- ZrTiO4 in I-4m2, -1% biaxial strain in the (001) plane: MACE-MPA-0+D3(BJ) (machine-learned potential) wavenumber of the lowest-lying optical phonon at the Brillouin zone centre (negative if imaginary) -110.4 cm⁻¹
- ordered Sc0.5In0.5N in P4/mmm, tetragonal, at 4.5 GPa: SevenNet-0 (machine-learned potential) wavenumber of the lowest-lying optical phonon at the Brillouin zone centre (negative if imaginary) 153.2 cm⁻¹
- ordered In0.5Al0.5N in P3m1, trigonal, +0.75% biaxial strain in the (0001) plane: LDA wavenumber of the lowest-lying optical phonon at the Brillouin zone centre (negative if imaginary) 147.3 cm⁻¹
- Ta3NiSi4 in Pm, monoclinic: PET-OMat-S (machine-learned potential) wavenumber of the lowest-lying optical phonon at the Brillouin zone centre (negative if imaginary) 95.22 cm⁻¹
- TiRuO4 in P-421m: GGA-PBE wavenumber of the lowest-lying optical phonon at the Brillouin zone centre (negative if imaginary) 96.88 cm⁻¹
- ordered MgS0.5Se0.5 in R-3m, rhombohedral, +1.2% biaxial strain in the (11-20) plane: PBEsol+D3(BJ) wavenumber of the lowest-lying optical phonon at the Brillouin zone centre (negative if imaginary) 140.1 cm⁻¹
- Nb2S5 in C2/m, monoclinic: SevenNet-l3i5 (machine-learned potential) wavenumber of the lowest-lying optical phonon at the Brillouin zone centre (negative if imaginary) -66.29 cm⁻¹
- zinc-blende GaAs, -2% biaxial strain in the (001) plane: LDA wavenumber of the lowest-lying optical phonon at the Brillouin zone centre (negative if imaginary) 278.6 cm⁻¹
- ordered WSe1.75Te0.25 in P3m1, trigonal, -3.6% biaxial strain in the (0001) plane, other dimensions held: GFN1-xTB (tight binding) wavenumber of the lowest-lying optical phonon at the Brillouin zone centre (negative if imaginary) 22.52 cm⁻¹
- Ag2MgPb in P6_3/mmc, hexagonal: MACE-MPA-0 (machine-learned potential) wavenumber of the lowest-lying optical phonon at the Brillouin zone centre (negative if imaginary) -102.7 cm⁻¹
- B3 AlSb, -1.5% uniaxial strain along [001]: GGA-PBEsol wavenumber of the lowest-lying optical phonon at the Brillouin zone centre (negative if imaginary) 311.4 cm⁻¹, mean high-frequency relative permittivity 11.95 [experiment: unstrained AlSb (F-43m): electronic permittivity 10.24]
- WS2, sheet: GGA-PBE wavenumber of the lowest-lying optical phonon at the Brillouin zone centre (negative if imaginary) 289.9 cm⁻¹
- Zn2CdO3 in Cmc2_1, orthorhombic: PET-OMat-S+D3(BJ) (machine-learned potential) wavenumber of the lowest-lying optical phonon at the Brillouin zone centre (negative if imaginary) 71.54 cm⁻¹
- LiZn in P4/mmm, tetragonal: LDA wavenumber of the lowest-lying optical phonon at the Brillouin zone centre (negative if imaginary) 373.2 cm⁻¹
- Sb2Te3 in R-3m, +1.5% uniaxial strain along [11-20], other dimensions held: PBE+D3(BJ) wavenumber of the lowest-lying optical phonon at the Brillouin zone centre (negative if imaginary) 49.98 cm⁻¹
- Cr2S3 in R-3: MACE-MPA-0 (machine-learned potential) wavenumber of the lowest-lying optical phonon at the Brillouin zone centre (negative if imaginary) 136.9 cm⁻¹